Computed values

- Ir2ZrGa(111) surface [Fm-3m]: r²SCAN work function 4.9 eV
- Si: the Si(001) surface with 2 F and 2 O added, structure 9c992d: our DFT code (PBEsol) energy from the start -1.11 eV
- Sr4Cu13 [R-3m]: PBE density 5.53 g/cm³, cohesive energy 3.08 eV/atom, states at Fermi level 0.45 per eV per atom
- LiCN [Pnma]: HSE06 calculated band gap 6.8 eV
- Ca2Pd2Cd [P4/mbm], no spin: r2SCAN+rVV10 formation energy -0.6 eV per atom
- K3FeO4 [Fmm2]: r2SCAN+U calculated least direct gap 1.08 eV
- HO-Si(NH)(NH)-CH2-Si-H dimer structure (ε = +2%): Quantum ESPRESSO (PBE, equivalent core) O 1s shift 0.58 eV, Si 2p shift of the left atom 2.71 eV
- Ag2S [Cmcm]: HSE06 calculated least direct gap 2.25 eV [observed: Ag2S (P21/c): band gap 1.1 eV (approximate value)]
- C15 ZrCo2 [Fd-3m]: r²SCAN volume 14 Å³ per atom [observed: volume 13.89 Å³/atom (diffraction)]
- CsSb4O6I [P6/mmm]: r2SCAN+rVV10 formation energy -1.5 eV per atom
- LaTe3 [Cmcm]: vdW-DF3-opt2 exfoliation energy 23.1 meV/Å²
- NaSbF6 [Fm-3m]: r²SCAN calculated band gap 6.3 eV
- SnB2O5 [C2]: HSE06 calculated band gap 5.3 eV
- 850 °C-grown diamond (C) B-doped to 10^17.3 cm⁻³: VASP (PBEsol with hybrid band edges) log10 of the holes per cm³ 15.14, log10 of the solubility per cm³ 17.17, supersaturation 0.0553 eV
- PbCuBr3 [Cmcm], hydrogen in an interstitial position: r2SCAN+rVV10, against HSE06's band edges defect's donor level, below the conduction-band bottom 1.54 eV, interstitial hydrogen's acceptor level above the valence-band top 1.61 eV, defect's deepest level, from the nearer band edge 1.14 eV
- Th2NiC2 [I4/mmm]: r²SCAN volume 17 Å³ per atom